Q: What does HSE give for Zr3ZnN (Cmcm)?
A: The average DOS within approximately ±0.2 eV of the Fermi level is 0.529 states/eV per atom.

Q: What does LDA give for the (11-20) facet of AlGa$_{2}$Ni$_{2}$ (P-3m1) (4.0 Å slab)?
A: The average DOS within approximately ±0.2 eV of the Fermi level is 0.674 states/eV per atom.

Q: What does optB88-vdW give for the (11-20) surface of La3N2S (P-3m1) (9.5 Å film)?
A: The average DOS within approximately ±0.2 eV of the Fermi level is 0.352 states/eV per atom.

Task: estimate the LDA result for the (110) surface of LaGa4Al (Cmcm) (8.6 Å film) (remark: doubtful).
Answer: average DOS within approximately ±0.2 eV of the Fermi level 0.296 states/eV per atom

Q: What does PBEsol+SOC give for Mn$_{3}$Sn$_{2}$ (R-3m) (remark: not the ground state)?
A: The average DOS within approximately ±0.2 eV of the Fermi level is 1.075 states/eV per atom, the maximum site-projected spin moment is 1.367 μ_B and the highest atom-resolved orbital moment m$_{L}$ in absolute value is 0.025 μ_B.
Experimentally, Mn3Sn2 (Pnma) has an ordered moment of 2.3 μB (powder, for Mn, neutron diffraction at low temperature).

Task: estimate the r²SCAN result for C$_{4}$MoSi$_{3}$ (Cm).
Answer: average DOS within approximately ±0.2 eV of the Fermi level 0.255 states/eV per atom

Task: estimate the r²SCAN result for the (1 0 0) facet of NNi$_{2}$Si$_{2}$Sr (I4/mmm) (3.8 Å slab).
Answer: average DOS within approximately ±0.2 eV of the Fermi level 0.504 states/eV per atom

Q: What does r²SCAN+rVV10 give for the (1 1 0) facet of Ni$_{2}$PdSc$_{3}$ (P4/mmm) (9.0 Å slab)?
A: The average DOS within approximately ±0.2 eV of the Fermi level is 0.605 states/eV per atom.

Task: estimate the LDA result for the (110) surface of ScNi (Pm-3m) (4.4 Å film).
Answer: average DOS within approximately ±0.2 eV of the Fermi level 0.758 states/eV per atom

Q: What does GGA-PBEsol give for the (100) surface of Mg2Au2Ag3 (C2/m) (8.8 Å film)?
A: The average DOS within approximately ±0.2 eV of the Fermi level is 0.311 states/eV per atom.

Q: What does LDA give for Pd$_{3}$Ti (I4/mmm)?
A: The average DOS within approximately ±0.2 eV of the Fermi level is 0.548 states/eV per atom and the Fermi-surface average of v$_{F}$ is 3.459 10⁵ m/s.

Q: What does LDA give for Au$_{2}$MgY (P4/mmm) (remark: doubtful)?
A: The average DOS within approximately ±0.2 eV of the Fermi level is 0.526 states/eV per atom and the Fermi-surface average of v$_{F}$ is 6.191 10⁵ m/s.

Q: What does optB88-vdW give for the (10-11) surface of Pd3S2 (R32) (13.1 Å film)?
A: The average DOS within approximately ±0.2 eV of the Fermi level is 0.430 states/eV per atom.

Task: estimate the HSE result for the (0 0 1) facet of Hf$_{2}$N$_{3}$Ti$_{2}$ (C2/m) (5.1 Å slab).
Answer: average DOS within approximately ±0.2 eV of the Fermi level 0.519 states/eV per atom

Task: estimate the HSE result for a (10-10) film of In$_{2}$MgSc$_{3}$ (approx. thickness: 9 Å, orientation: {211} (parent cubic basis), substitution: Al for outermost In).
Answer: average DOS within approximately ±0.2 eV of the Fermi level 0.727 states/eV per atom

Task: estimate the SOGGA result for the (010) surface of Mn2Pt6Ni (Fmmm) (11.3 Å film) (remark: not the ground state).
Answer: average DOS within approximately ±0.2 eV of the Fermi level 1.113 states/eV per atom, degree of spin polarisation around E$_{F}$ 28.77 % and maximum site-projected spin moment 3.295 μ_B

Task: estimate the GGA-PBEsol result for Fe$_{4}$NiPd$_{3}$ (C2/m).
Answer: average DOS within approximately ±0.2 eV of the Fermi level 0.851 states/eV per atom, degree of spin polarisation around E$_{F}$ -64.08 %, Voigt–Reuss–Hill shear modulus 62.32 GPa, isotropic Young's modulus in the Voigt–Reuss–Hill (VRH) scheme 169.2 GPa, maximum site-projected spin moment 2.923 μ_B and Poisson's ratio from the Hill-averaged bulk and shear moduli 0.357

Task: estimate the GGA-PBEsol result for the (0 0 1) facet of O$_{6}$TaTi$_{2}$ (P4$_{2}$/mnm) (13.4 Å slab).
Answer: average DOS within approximately ±0.2 eV of the Fermi level 0.381 states/eV per atom, degree of spin polarisation around E$_{F}$ 4.39 % and maximum site-projected spin moment 0.346 μ_B

Task: estimate the GGA-PBEsol result for the (100) surface of ZrMnPt2 (I4/mmm) (10.0 Å film).
Answer: average DOS within approximately ±0.2 eV of the Fermi level 0.818 states/eV per atom, degree of spin polarisation around E$_{F}$ -33.52 % and maximum site-projected spin moment 4.174 μ_B

Task: estimate the mBEEF result for PdAgSn2 (P-3m1).
Answer: average DOS within approximately ±0.2 eV of the Fermi level 0.341 states/eV per atom and Fermi-surface average of v$_{F}$ 10.08 10⁵ m/s

Q: What does vdW-DF3-opt2 give for BaSc2S3 (P-3m1)?
A: The average DOS within approximately ±0.2 eV of the Fermi level is 0.481 states/eV per atom.

Task: estimate the GGA-PBEsol result for the (1 1 0) facet of CoIr$_{2}$Pt (P4mm) (3.8 Å slab).
Answer: average DOS within approximately ±0.2 eV of the Fermi level 1.547 states/eV per atom, degree of spin polarisation around E$_{F}$ -14.69 % and maximum site-projected spin moment 1.658 μ_B

Q: What does GGA-PBEsol give for Cu$_{2}$La$_{2}$O$_{5}$ (C2/m)?
A: The average DOS within approximately ±0.2 eV of the Fermi level is 0.270 states/eV per atom.

Task: estimate the HSE result for a (110) film of InPd$_{8}$ (approx. thickness: 12 Å, orientation: {100} (parent cubic basis), substitution: Cu for outermost Pd).
Answer: average DOS within approximately ±0.2 eV of the Fermi level 0.351 states/eV per atom

Task: estimate the r²SCAN result for a (11-20) film of BaMgAu2 (about 14 Å thick (on the ordered crystal's own axes), with Ag for the outermost Au).
Answer: average DOS within approximately ±0.2 eV of the Fermi level 0.546 states/eV per atom

Task: estimate the N12 result for a (110) film of Ag$_{3}$Pt$_{2}$ (approx. thickness: 9 Å, orientation: {210} (parent cubic basis), substitution: Au for outermost Ag).
Answer: average DOS within approximately ±0.2 eV of the Fermi level 0.572 states/eV per atom

Task: estimate the HSE result for the (110) surface of MgZr2Ti (P4/mmm) (6.4 Å film).
Answer: average DOS within approximately ±0.2 eV of the Fermi level 1.157 states/eV per atom

Task: estimate the r²SCAN-L result for Y2Ni2Ga (Immm).
Answer: average DOS within approximately ±0.2 eV of the Fermi level 0.694 states/eV per atom

Q: What does GGA-PBEsol give for the (0 0 1) facet of Ge$_{2}$IrPt (P2$_{1}$/m) (18.6 Å slab)?
A: The average DOS within approximately ±0.2 eV of the Fermi level is 0.306 states/eV per atom.

Task: estimate the LDA result for a (11-20) film of MgHfAs2 (about 8 Å thick (on the ordered crystal's own axes)).
Answer: average DOS within approximately ±0.2 eV of the Fermi level 0.206 states/eV per atom

Q: What does HSE give for AgErSi (P-62m)?
A: The average DOS within approximately ±0.2 eV of the Fermi level is 0.110 states/eV per atom, the degree of spin polarisation around E$_{F}$ is 4.33 % and the maximum site-projected spin moment is 3.029 μ_B.

Task: estimate the GGA-PBEsol result for the (1 0 0) facet of AuBaMg$_{2}$Si (I4mm) (9.1 Å slab).
Answer: average DOS within approximately ±0.2 eV of the Fermi level 0.491 states/eV per atom